Computed values

optB88-vdW gives tetragonal Pb3SeSnTe3 (#123) (+1% biaxial strain in the (001) plane) a volume per atom of 35.3 Å3/atom.

HSE06 hybrid DFT gives rhombohedral Ba2BiO6Sc (#148) (-1% biaxial strain in the (0001) plane) (remark: doubtful) a volume per atom of 14.4 Å3/atom.

r2SCAN meta-GGA gives monoclinic AgAsCl6Cs (#5) (+0.5% uniaxial strain along [001]) a volume per atom of 33.9 Å3/atom.

GGA-PBEsol predicts that orthorhombic BaSn2 (#62) has a volume per atom of 34.2 Å3/atom. Measurements on BaSn2 (P-3m1) find a volume of 34.65 Å³/atom (293 K, diffraction).